PBEsol, with HSE06's band energies run on cubic Cd4OS3 (P-43m, #215) finished: ambipolar mobility = 46 cm²/(V s)
r2SCAN+rVV10 run on tetragonal Th4Si3S (I4/mmm, #139) finished: shear modulus = 53 GPa, Young's modulus = 135 GPa
G0W0@r2SCAN run on hexagonal palladium silicide (Pd2Si) (P-62m, #189) finished: lifetime of electrons at 2 eV by G0W0 = 18.4 fs, inelastic mean free path of electrons at 2 eV by G0W0 = 9.3 nm, inelastic mean free path of electrons at 5 eV by G0W0 = 2.3 nm, lifetime of holes at 2 eV by G0W0 = 16.9 fs, inelastic mean free path of holes at 2 eV by G0W0 = 2.0 nm
r2SCAN+rVV10 run on berndtite (SnS2) (P-3m1, #164) finished: lattice thermal conductivity along a at 300 K by the Boltzmann equation in r2SCAN = 16.18 W/(m K), lattice thermal conductivity along b at 300 K by the Boltzmann equation in r2SCAN = 16.18 W/(m K), lattice thermal conductivity along c at 300 K by the Boltzmann equation in r2SCAN = 2.34 W/(m K), free path beyond which half of the heat is carried at 300 K by the Boltzmann equation in r2SCAN = 65.0 nm, mean lattice thermal conductivity with one isotope of each element at 300 K by the Boltzmann equation in r2SCAN = 11.78 W/(m K), share of the heat-carrying phonons' scattering that is by four-phonon collisions at 300 K by the Boltzmann equation in r2SCAN = 3.8 % [experiment: SnS2 (P-3m1): thermal conductivity 3.45 W/(m K) (nanostructure, 16 nm, in the basal plane, 295 K, microfabricated thermoelectric measurement platform)]
r2SCAN run on tetragonal CuIn3P2Se2 (P-4m2, #115), (001) slab finished: ionization potential = 6.13 eV
HSE06 run on monoclinic Mg6SeS5 (C2/m, #12) finished: lattice thermal conductivity in its best direction at 300 K by the Boltzmann equation in HSE06 = 6.32 W/(m K)
HSE06 run on monoclinic sodium cadmium indium sulfide (NaCd2InS4) (Cm, #8) finished: strongest Raman line above 50 cm⁻¹ in HSE06 = 343 cm⁻¹, scattering efficiency of the strongest Raman line above 50 cm⁻¹ in HSE06 = 92.0 10⁻⁹ per cm and steradian, scattering efficiency of all the Raman lines above 50 cm⁻¹, longitudinal ones aside, in HSE06 = 491.5 10⁻⁹ per cm and steradian, share of the strongest Raman line in the spectrum's area, in HSE06 = 19 %, highest vibration at Γ, without the longitudinal shift, in HSE06 = 343 cm⁻¹
r2SCAN+U run on tetragonal CrSnSbO6 (P42nm, #102) finished: largest atomic moment = 2.45 μB, magnetisation = 0.00 T, lead of parallel spins over the best other order = -1 meV per magnetic atom
r2SCAN run on tetragonal praseodymium silicide (Pr5Si4) (P41212, #92), without spin polarization finished: volume = 27.0 Å³/atom [experiment: Pr5Si4 (P41212): volume 25.97 Å³/atom (diffraction)]
HSEsol run on rhombohedral magnesium mercury telluride (MgHgTe2) (R3m, #160) finished: formation energy = -0.63 eV/atom
r2SCANh run on trirutile MgSb2O6 finished: electronic permittivity = 3.64, lowest optical vibration at Γ = 116 cm⁻¹, highest vibration at Γ, with the longitudinal shift = 823 cm⁻¹
r2SCAN run on orthorhombic WSn2 intermetallic (Fddd, #70) finished: shear modulus = 80 GPa, Young's modulus = 200 GPa
phonons alone in PBEsol, with the spins held in order, at 300 K run on Fe5IrSi2 (R3m) finished: phonon-limited resistivity at 300 K = 14.27 μΩ cm, phonon-limited mean free path of electrons at 300 K = 16.0 nm
r2SCAN+rVV10 run on ZrNi2Al5 (I4/mmm), (116) surface, no spin finished: work function = 4.27 eV
r2SCAN+D4 run on orthorhombic ZrGeTe3 (Pnma, #62) finished: density = 5.61 g/cm³, energy above competing phases = 49 meV/atom
PBEsol run on trigonal calcium aluminum germanide (CaAl2Ge2) (P-3m1, #164) finished: resistivity at 300 K = 53.6 μΩ cm